Computed values

formula  space group  case  theory  remark  result  lab value
γ-TiCu  -  -  PET-MAD-S 1.6 (machine-learned potential)  -  atomic volume 14.1 A^3/atom  volume = 14.22 Å³/atom (diffraction)
GaAlInP2As  Cm  -  DFT-PBEsol  -  formation enthalpy -0.34 eV per atom  -
TaNb5AsP5  Cm  neutral phosphorus interstitial (P_i), 36-atom simulation cell  revTPSS  -  calculated energy gap between occupied and unoccupied states 0.000 eV  -
InGaTe2  -  sheet  DFT-PBE  -  unit-cell parameter a 4.256 angstrom; thickness d from the bottommost to the topmost atom 5.320 angstrom  -
B1 HfC  -  zirconium substitutional on hafnium (Zr_Hf), site fraction 1/16  DFT-PBE  doubtful: it includes the strain energy of another functional's geometry  substitutional energy 0.21 eV  -
cubic Y2O3  Ia-3  Mg substituting for Y (site 2 of 2), 1 in 16  DFT-PBE  -  total spin magnetic moment of the cell 1 μB; maximum local spin moment 0.069 μB  -
NiO  R-3m  neutral H interstitial, 28-atom cell, O-rich  DFT-PBEsol  -  ΔE_f 1.54 eV  -
PtTe  R-3m  (10-11) face, thickness t = 10.1 Å  DFT-PBEsol  -  work function 4.82 eV  -
FePtNi  P3m1  (11-20) face, thickness t = 5.3 Å  DFT (r2SCAN)  doubtful: it includes the strain energy of another functional's geometry  surface energy σ 2.10 J/m^2  -
Ge2Si  Pmn2_1  (100) face, d_slab = 8.0 Å, hydrogen termination  PW91  -  electron affinity 3.25 eV  -
Li4NH  I4_1/a  (001) face, thickness t = 4.9 Å  DFT (r2SCAN)  -  electron affinity 1.17 eV  -
ScAlO3  R32  neutral O vacancy (next to 2 Al), 40-atom cell, from the pure elements  r2SCAN+rVV10  doubtful: it includes the strain energy of another functional's geometry  ΔE_f 7.42 eV  -
TiSnSe4  P3m1  neutral Se vacancy (site 3 of 4), 24-atom cell  DFT (LDA)  -  calculated energy gap between occupied and unoccupied states 0.000 eV  -
K2Au3  Immm  (100) surface, 9.7 Å film  PET-MAD-S 1.6 (machine-learned potential)  -  surface energy σ 0.40 J/m^2  -
K2TaAsO6  Fm-3m  -  MACE-MPA-0 (machine-learned potential)  -  G_VRH 122.6 GPa; E_VRH 293.4 GPa  -
β-K2CO3  -  boron substitutional on carbon (B_C), x_B = 8.33%  HSEsol  -  calculated largest gap near E_F 4.103 eV; calculated energy gap between occupied and unoccupied states 1.563 eV; total spin magnetic moment of the cell 1 μB; maximum local spin moment 0.230 μB  -
ordered W0.6Mo0.4  I4/mmm  -  DFT-PBEsol  -  atomic volume 15.5 A^3/atom  -
InGaAlN3  P3m1  neutral nitrogen interstitial (N_i), 36-atom simulation cell  PBE+D3(BJ)  -  total spin magnetic moment of the cell 1 μB; maximum local spin moment 0.524 μB  -
TiTaC2  R-3m  (11-20) face, thickness t = 9.3 Å  DFT-PBEsol  -  work function 4.07 eV  -
TaNbO5  Pmc2_1  chlorine substitutional on oxygen (Cl_O) (next to 1 Nb and 2 Ta), site fraction 1/20  DFT (LDA)  -  calculated largest gap near E_F 1.778 eV; calculated energy gap between occupied and unoccupied states 0.000 eV  -
CaF2-type CoSi2  -  (110) face, thickness t = 5.6 Å  DFT (LDA)  doubtful: it includes the strain energy of another functional's geometry  surface energy σ 2.07 J/m^2  -
ordered GaSe0.5S0.5  P3m1  2D form, thickness of 3 layers  HSE06@PBE  doubtful  ionisation energy 6.33 eV  -
Zn3SeTe2  Cm  gallium substitutional on zinc (Ga_Zn) (site 5 of 6), x_Ga = 16.7%  DFT-PBEsol  -  unit-cell parameter a 15.60 angstrom; cell length b 4.218 angstrom; length of lattice vector c 10.11 angstrom; average distance from the dopant site to its 4 nearest neighbors 2.693 angstrom; atomic volume change ΔΩ/Ω_0 2.541 %  -
Ta2O5  Cmmm  (100) face, thickness t = 9.7 Å  DFT-PBE  -  surface energy σ 0.70 J/m^2  -